Computed values

- MgMn2P2 (P-3m1), transition: Néel: r²SCAN linear response Curie-Weiss temperature from linear response -2668 K
- AgHS (P4_1): r²SCANh calculated smallest valence-to-conduction band separation at the same k-point 2.86 eV, D_calc 4.17 g cm⁻³, E_compound − E_competing phases -1 meV per atom
- cubic perovskite CsEuF3: DFT (PBE) D_calc 5.01 g cm⁻³, E_compound − E_competing phases -1 meV per atom, E_coh 4.54 eV atom⁻¹, electronic density of states at the Fermi level N(EF) 0.38 per eV per atom
- CoCu2Ni2O5 (C2/m): r²SCAN+U heat of formation -1.03 eV atom⁻¹
- F6SnZr (R-3): DFT (r2SCAN) mean atomic volume 20.4 Å^3/atom; vs experiment: F6SnZr (P2/c): volume 13.83 Å³/atom (295 K, diffraction)
- CsO (I4/mmm): r²SCAN+U mean atomic volume 28.4 Å^3/atom; vs experiment: CsO (Immm): volume 26.11 Å³/atom (diffraction)
- Ag3C6CoN6 (C2/m): DFT (PBEsol) heat of formation 0.44 eV atom⁻¹
- penroseite (NiSe2): DFT (r2SCAN) D_calc 6.55 g cm⁻³, E_coh 3.56 eV atom⁻¹; vs experiment: density 6.7948 g/cm³ (300 K)
- PTaTc (Pnma): DFT (r2SCAN) heat of formation -0.73 eV atom⁻¹
- AgBaSb (P-6m2): DFT (r2SCAN) net spin moment 0.00 μB per atom
- Ba2PdCl2 (P-3m1): DFT (PBE) net spin moment 0.00 μB per atom
- BaO4Sb2 (C2/c): DFT (r2SCAN) heat of formation -1.92 eV atom⁻¹
- Cl6GeH2Si (Pmn2_1): r²SCAN+rVV10 heat of formation -1.01 eV atom⁻¹
- Mg3S2Te (Imm2): r²SCAN+rVV10 mean atomic volume 25.6 Å^3/atom
- C5HfHoTa3 (Cm): DFT (PBE) (remark: 4f levels left out) calculated band-gap energy 0.00 eV
- B2GdInRh6 (Fm-3m): DFT (r2SCAN) heat of formation -0.59 eV atom⁻¹
- Ir2SiTi3V2 (P-4m2): DFT (PBE) maximum local magnetic moment 1.51 Bohr magnetons, magnetization 0.39 T, magnitude of the spin polarization at the Fermi level 79 %, min(E_non-FM) − EFM 47 meV per magnetic atom
- Be3P2 (P-4m2): diffusion Monte Carlo on cohesion (with LDA's fixed nodes) E_coh (DMC) 3.64 eV atom⁻¹
- CuIO2Ra (Cmcm): hybrid DFT (HSE06) heat of formation -1.44 eV atom⁻¹
- YMgCo3Si (R3): DFT (r2SCAN) mean atomic volume 14.7 Å^3/atom
- F6Mn2Ni (C2/c): r²SCAN+U heat of formation -2.71 eV atom⁻¹
- Os2TaGa (Fm-3m): DFT (r2SCAN) D_calc 17.59 g cm⁻³, E_coh 7.15 eV atom⁻¹, electronic density of states at the Fermi level N(EF) 0.035 per eV per atom
- BrClPd (P2_1/c): r²SCAN+rVV10 net spin moment 0.00 μB per atom
- KNa2Sb (Fm-3m): r²SCAN+rVV10 D_calc 3.05 g cm⁻³, E_coh 2.08 eV atom⁻¹
- HfMgO3 (R3c): hybrid DFT (HSE06) net spin moment 0.00 μB per atom
- MgS2Zn (I-42d): r²SCANh calculated band-gap energy 4.02 eV
- NaZnN (I4/mmm): DFT (r2SCAN) heat of formation -0.13 eV atom⁻¹
- Li2AlCrO4 (R-3m): r²SCAN+U heat of formation -2.72 eV atom⁻¹
- CuF4Fe (C2/m): DFT (r2SCAN) D_calc 4.59 g cm⁻³, E_compound − E_competing phases 61 meV per atom, E_coh 4.16 eV atom⁻¹, electronic density of states at the Fermi level N(EF) 0.46 per eV per atom
- Al5Eu2Lu4 (I4/mmm): DFT (r2SCAN) mean atomic volume 23.9 Å^3/atom
- BLuO3 (P2_1/c): DFT (r2SCAN) mean atomic volume 10.2 Å^3/atom; vs experiment: BLuO3 (R-3c): volume 11.31 Å³/atom (diffraction)
- FeO(OH) (Pca21): DFT (r2SCAN) mean atomic volume 7.9 Å^3/atom; vs experiment: FeO(OH) (Cmc21): volume 9.32 Å³/atom (diffraction)